First-principles data

When CdTl4I6 (P4/mnc) is measured, a = 9.231, c = 9.595 Å (293 K, diffraction). CdTl4I6 in P4/mnc was studied in optB88-vdW, where its lattice parameter a equals 9.250 Å and its c lattice constant equals 9.706 Å. As measured, SrCN2 (R-3m) has a = 3.973, c = 15.028 Å (293 K, diffraction). Within PBE+D3, β-strontium carbodiimide is found to have a lattice parameter a of 3.964 Å and a c lattice constant of 15.148 Å. As measured, Bi4Si3O12 (I-43d) has a = 10.294 Å (eulytite). Within AM05, bismuth orthosilicate (Bi4Si3O12) in I-43d is found to have a lattice parameter a of 10.345 Å. Experiment gives CdTbCsSe3 (Cmcm) a = 4.261, b = 15.832, c = 11.11 Å (153 K, diffraction, on the paper's own axes). Within RPBE, CdTbCsSe3 in Cmcm is found to have a lattice parameter a of 4.384 Å, a unit-cell parameter b of 16.932 Å and a c lattice constant of 11.425 Å. In the lab, CdS (F-43m) shows a = 5.818 Å (β (cubic)). cubic cadmium(II) sulfide in F-43m was studied in vdW-DF3-opt2, where its lattice parameter a equals 5.866 Å. When GdN (Fm-3m) is measured, a = 4.974 Å. Within BLYP, NaCl-type gadolinium mononitride is found to have a lattice parameter a of 5.046 Å. Experimentally, Zr3Al (Pm-3m) has a = 4.373 Å (L1_2). Within HSE06+D3, Zr3Al in Pm-3m is found to have a lattice parameter a of 4.287 Å. Experimentally, IrO2 (P42/mnm) has a = 4.49, c = 3.14 Å (rutile). Within LAK, rutile iridium dioxide is found to have a lattice parameter a of 4.538 Å and a c lattice constant of 3.192 Å. As measured, InGdBa2Te5 (Cmc21) has a = 4.501, b = 20.064, c = 14.078 Å (153 K, diffraction, on the paper's own axes). InGdBa2Te5 in Cmc21 was studied in RPBE, where its lattice parameter a equals 4.653 Å, its unit-cell parameter b equals 21.108 Å and its c lattice constant equals 14.545 Å. Measurements on Tl3AsSe3 (R3m) find a = 9.8, c = 7.08 Å. thallium arsenic selenide (Tl3AsSe3) in R3m was studied in PBEsol, where its lattice parameter a equals 9.778 Å and its c lattice constant equals 7.058 Å. Experiment gives BiTaO4 (Pnna) a = 5.638, b = 11.773, c = 4.961 Å (diffraction, on the paper's own axes). Within PBEsol, orthorhombic bismuth orthotantalate is found to have a lattice parameter a of 5.656 Å, a unit-cell parameter b of 11.759 Å and a c lattice constant of 4.971 Å. In the lab, SnTiCo2 (Fm-3m) shows a = 6.077 Å (Heusler). Within rVV10, Heusler SnTiCo2 is found to have a lattice parameter a of 6.117 Å. As measured, La5Ge3 (P63/mcm) has a = 8.96, c = 6.8 Å (hexagonal). La5Ge3 in P63/mcm was studied in r²SCAN, where its lattice parameter a equals 9.028 Å and its c lattice constant equals 6.955 Å. Within PBE+U, Zn2MoO4(TeO3) in P21 is found to have a lattice parameter a of 5.212 Å, a unit-cell parameter b of 8.762 Å, a c lattice constant of 7.402 Å and a ∠(a, c) of 100.90 deg. When CaSi2B2O8 (Pnma) is measured, a = 8.038, b = 8.752, c = 7.73 Å (danburite (orthorhombic Pnam), 300 K, Pnam setting, X-ray diffraction, on the paper's own axes). CaSi2B2O8 in Pnma was studied in LDA, where its lattice parameter a equals 7.939 Å, its unit-cell parameter b equals 7.652 Å and its c lattice constant equals 8.674 Å. Measurements on Al2O3 (R-3c) find a = 4.759 Å (α (corundum)). α-aluminium oxide in R-3c was studied in PBE+D3, where its lattice parameter a equals 4.780 Å and its c lattice constant equals 13.038 Å. When FeBaF4 (Cmc21) is measured, a = 4.24, b = 14.873, c = 5.834 Å (diffraction, on the paper's own axes). Within PBE+D3, FeBaF4 in Cmc21 is found to have a lattice parameter a of 4.316 Å, a unit-cell parameter b of 14.998 Å and a c lattice constant of 5.717 Å. Experimentally, Zn2GeO4 (R-3) has a = 14.233, c = 9.526 Å (undoped, XRD Rietveld refinement). Within PBEsol, rhombohedral zinc orthogermanate is found to have a lattice parameter a of 14.258 Å and a c lattice constant of 9.508 Å. In the lab, K3B6O10Br (R3m) shows a = 10.115, c = 8.859 Å (single crystal). Within r²SCAN, K3B6O10Br in R3m is found to have a lattice parameter a of 10.124 Å and a c lattice constant of 8.872 Å. Experiment gives CuLa3O2S3 (Pnma) a = 14.032, b = 3.934, c = 12.521 Å (diffraction, on the paper's own axes). Within r2SCAN+D3, CuLa3O2S3 in Pnma is found to have a lattice parameter a of 14.004 Å, a unit-cell parameter b of 3.919 Å and a c lattice constant of 12.479 Å. InCsTe2 in C2/c was studied in PBE0, where its lattice parameter a equals 12.574 Å, its unit-cell parameter b equals 12.575 Å, its c lattice constant equals 18.300 Å and its ∠(a, c) equals 99.87 deg. When Al2Sc (Fd-3m) is measured, a = 7.579 Å (MgCu2 type). Within revTPSS, C15 Al2Sc in Fd-3m is found to have a lattice parameter a of 7.539 Å. In the lab, LaB6 (Pm-3m) shows a = 4.156 Å (cubic hexaboride). Within rev-vdW-DF2, LaB6 in Pm-3m is found to have a lattice parameter a of 4.144 Å. Measurements on Bi2Te3 (R-3m) find a = 4.382 Å (powder XRD). Within optB88-vdW, alpha-bismuth(III) telluride is found to have a lattice parameter a of 4.449 Å and a c lattice constant of 31.474 Å.